Task: estimate the PET-OMAD-S (machine-learned potential) result for trigonal CsRbLiRhBr$_6$ (P3m1) ((11$\bar{2}$0) plane strained biaxially by +3%).
Answer: strain energy 3.633 meV per atom and ⟨σ$_∥$⟩ (tension positive) 0.593 GPa

Q: What does DFT (PBEsol) give for monoclinic MgCd$_3$Te$_4$ (C2/m)?
A: The N(E) within ~0.2 eV of E$_F$ is 0.407 states/eV per atom.

Q: What does r2SCAN+D4 give for rhombohedral Sr$_3$CuAg$_2$As$_3$ (R32) (under an applied pressure of 6 GPa)?
A: The N(E) within ~0.2 eV of E$_F$ is 0.132 states/eV per atom.

Task: estimate the DFT (PBEsol) result for monoclinic Si$_2$SO$_3$ (C2).
Answer: shear sound speed (polycrystalline) 3.555 km/s and elastic Debye temperature θ$_D$ 454.0 K

Q: What does r2SCAN+rVV10 give for Ru2Rh4In5Ga (I4mm)?
A: The N(E) within ~0.4 eV of E$_F$ is 0.371 states/eV per atom.

Task: estimate the r2SCAN meta-GGA result for cubic TaCoCuAl (F$\bar{4}$3m).
Answer: bulk elastic modulus 203 GPa

Task: estimate the TM result for GaVO4 (F-43m).
Answer: E$_f$ -2.06 eV/atom

Task: estimate the HSE06+BSE result for trigonal Cd$_2$MnCl$_6$ (P$\bar{3}$1m).
Answer: ground-state direct-exciton binding energy 0.710 eV and n$_{BSE}$(589 nm) 1.887

Q: What does HSE06 hybrid DFT give for Au2Si (Cmc21)?
A: The atomic volume is 18.4 Å³ per atom.

Task: estimate the DFT (PBEsol) result for monoclinic CdIn$_2$GeSbAs$_3$ (Cm).
Answer: theoretical density 5.635 g/cm3, mean distance to the closest neighbouring atom 2.543 Å, lattice parameter along the a axis 8.668 Å, b 8.663 Å, c 7.346 Å and lattice angle β of the conventional cell 125.6 degrees

Q: What does PET-OMAD-S (machine-learned potential) give for monoclinic In$_5$P$_2$As$_2$Sb (Cm) (ε_[100] = +0.8%, uniaxial)?
A: The minimum optical phonon frequency ω$_{min}$ at the Γ point (imaginary modes negative) is 40.06 cm⁻¹.

Q: What does r2SCAN+D3(BJ) give for orthorhombic TaW$_2$MoSi$_8$ (Pmmm)?
A: The E$_f$ is -0.43 eV/atom.

Q: What does AM05 give for tetragonal Sr$_3$Zn (P4/mmm)?
A: The theoretical band gap E$_g$ is 0.00 eV.

Task: estimate the EAM (force field) result for CoPt (Pmma) (remark: not the ground state).
Answer: atomic volume 12.7 Å³ per atom
Measurements on CoPt (P4/mmm) find a volume of 13.34 Å³/atom (diffraction).

Task: estimate the r2SCAN meta-GGA result for orthorhombic WAlS$_4$ (Cmmm) (under +5.4% shear between [100] and [001]).
Answer: minimum optical phonon frequency ω$_{min}$ at the Γ point (imaginary modes negative) -156.0 cm⁻¹

Q: What does DFT (PBEsol) give for Zr2Cr3Ir (R-3m)?
A: The atomic volume is 15.0 Å³ per atom.